Simulation summary

[r2SCAN] orthorhombic Cu3S2Te2V [Cmm2, no. 35]: softest optical mode frequency at q = 0 (negative if unstable) = 71.26 cm^-1, κ_l,avg (300 K) = 7.833 W/mK, average κ_L at 300 K (isotopically pure) = 8.052 W/mK
[r2SCAN] Cu3AlS4 [I-42m]: atomic volume = 18 Å³/atom
[GW (G0W0 from PBEsol)] tetragonal Ba2HfO4 [I4/mmm, no. 139]: computed smallest direct gap = 4.893 eV
[PBEsol] monoclinic Bi2F8Hg [C2/m, no. 12]: low-frequency dielectric constant = 25
[HSE06] B1 NY, -1.5% uniaxial strain along [001] (remark: without LO-TO splitting): highest-frequency Γ mode without LO–TO splitting = 260 cm^-1
[PET-MAD-S 1.6+D3(BJ) (machine-learned potential)] monoclinic AsBa4ISe2 [P2/m, no. 10] (remark: without LO-TO splitting): highest-frequency Γ mode without LO–TO splitting = 143 cm^-1
[LDA (VWN)] rhombohedral BiRbSe2 [R-3m, no. 166]: average electron effective mass = 0.16 m0
[r2SCAN] ScAlGe [I4/mmm]: phonon-limited basal-plane resistivity at 300 K = 25.06 micro-ohm cm, c-axis ρ_e-ph at 300 K = 23.05 micro-ohm cm, electron-phonon interaction constant lambda = 0.403, electron mean free path (EMFP) at 300 K = 7.691 nm
[r2SCAN] MnP-type IrSi [Pnma]: heat of formation = -0.7 eV/atom [measured: formation enthalpy = -133.89 kJ/mol, or -0.69383 eV/atom]
[DD-RSH-CAM] monoclinic BeCdSe2 [C2, no. 5]: computed band gap = 2.9 eV
[PBEsol] Sr2CoAuP [P4/mmm]: computed band gap = 0.0 eV
[r2SCAN] Zn3ZrTi2N6 [P31m]: hole effective mass (harmonic mean over directions) = 0.468 m0, maximum phonon frequency at Γ (simulation cell) = 699.5 cm^-1, mixing energy relative to ZnZrN2 and ZnTiN2 in the P3m1 structure = 10.69 meV per atom
[PBEsol] tetragonal Ag5Fe4 [I4/mmm, no. 139]: bulk elastic modulus = 131 GPa
[rVV10] monoclinic Br2CdFTl [P21/m, no. 11], +1% biaxial strain in the (001) plane, other dimensions held: computed band gap = 2.8 eV
[r2SCAN] orthorhombic NiSi3TiZr [Amm2, no. 38]: heat of formation = -0.5 eV/atom
[PBEsol] hcp Al [P63/mmc]: average DOS within approximately ±0.2 eV of the Fermi level = 0.411 states/eV per atom, Fermi-surface average of v_F = 15.07 10⁵ m/s, unscreened plasma energy averaged over polarisation directions = 12.77 eV, basal-plane Drude plasma energy ħω_p = 12.53 eV, intraband plasma frequency ω_p (E ∥ c) = 13.24 eV, product of resistivity and electron mean free path, averaged over directions = 4.764 10⁻¹⁶ Ω m² [measured: Al (Fm-3m): plasma energy = 12.5 eV (298 K, intraband Drude strength, optical), plasma energy = 14.98 eV, product of resistivity and mean free path = 7.6 10⁻¹⁶ Ω m² (single crystal, by Fuchs' model, residual resistivity against thickness)]